First-principles data

| Formula | Space group | Case | experimental value | Method | Remark | Average volume per atom [A^3/atom] |
|---|---|---|---|---|---|---|
| SrMnIn3 | Pm-3m | -1% uniaxial strain along [001] | - | r²SCAN | - | 27.1 |
| Cu5AuAg2In6Sn2 | Fmm2, no. 42 | +1.2% equibiaxial strain in (010) | - | GGA-PBEsol | - | 18.8 |
| Au2CdSiS2Se2 | C2, no. 5 | - | - | HSE | - | 24.2 |
| Pt4SnS6Se4 | P3m1 | at 0.5 GPa | - | r²SCAN+rVV10 | - | 20.2 |
| ordered GaSb0.25As0.75 | Cm, no. 8 | - | - | GFN1-xTB (tight binding) | - | 25.3 |
| ZrNiSn half-Heusler | - | - | volume = 18.91 Å³/atom (diffraction) | r²SCAN | - | 19.1 |
| Ir2Ni | Cmcm, no. 63 | - | - | GGA-PBEsol | - | 12.9 |
| GeSiCSn | Pmm2, no. 25 | - | - | r²SCAN | - | 18.4 |
| Fe2C | I4/mcm, no. 140 | - | - | GGA-PBEsol | - | 8.5 |
| ordered MnIn0.5Ga0.5 | P4/mmm, no. 123 | - | - | r²SCAN | doubtful | 16.4 |
| delafossite CuInO2 | R-3m, no. 166 | -1.5% uniaxial strain parallel to [1-100] | unstrained CuInO2 (R-3m): volume = 13.60 Å³/atom (diffraction) | DFT-LDA | - | 13.3 |
| LuNiPb | P6_3mc, no. 186 | - | - | GGA-PBEsol | - | 19.9 |
| Li8SnSiO8 | Amm2 | - | - | LDA+U | - | 9.5 |
| CsLiHgTe2 | I-4m2, no. 119 | - | - | DFT-LDA | - | 30.8 |
| CO2 | P4_2/mnm, no. 136 | P41212 starting geometry | CO2 (Pa-3): volume = 14.82 Å³/atom (150 K, diffraction) | DFT-LDA | - | 12.3 |
| H4MnAs3NS6 | R3 | +1.5% biaxial strain in the (0001) plane | unstrained H4MnAs3NS6 (R3): volume = 17.63 Å³/atom (93 K, diffraction) | PET-OMat-S (machine-learned potential) | - | 18.9 |
| Zn2Ge3 | C2/m, no. 12 | - | - | HSE | - | 17.9 |
| Hf2ZrScNb4 | Cm | - | - | GGA-PBEsol | - | 19.6 |
| NaBaZnBi | F-43m, no. 216 | - | - | LAK | - | 34.9 |
| B5PN2Sb2 | I-4m2, no. 119 | - | - | SCAN+rVV10 | - | 11.3 |
| Pb3Si3N8 | P-6, no. 174 | -0.8% equibiaxial strain in (0001) | - | r²SCAN | - | 13.6 |
| K2LiScBr6 | I4/m, no. 87 | -0.75% equibiaxial strain in (001) | - | r²SCAN | - | 29.3 |
| MgTiAg4 | Cmmm, no. 65 | - | - | GGA-PBEsol | - | 16.7 |
| CsClF | I4/mmm | - | - | GGA-PBEsol | - | 27.8 |
| Rh2CoCuAl4 | R-3m | - | - | r²SCAN | - | 12.8 |
| AgCu4NiAl2 | Pm | - | - | PET-OMat-S (machine-learned potential) | - | 13.0 |
| Fr2AsOF5 | I4mm, no. 107 | - | - | PET-MAD-S 1.6 (machine-learned potential) | - | 21.1 |
| Fe4PtPdNi2 | Cmmm | - | - | EAM (force field) | - | 12.1 |
| ordered Hg0.5Zn0.5Te | Pm, no. 6 | - | - | r²SCAN | - | 31.9 |
| U4Ir4TlIn | P4/m, no. 83 | +1.5% equibiaxial strain in (001) | - | GGA-PBEsol | - | 20.3 |
| Ir2Al3 | I4/mmm | - | - | MACE-MPA-0 (machine-learned potential) | - | 13.9 |
| ordered Ga0.5Al0.5S | I4/mcm, no. 140 | - | - | GGA-PBEsol | - | 19.8 |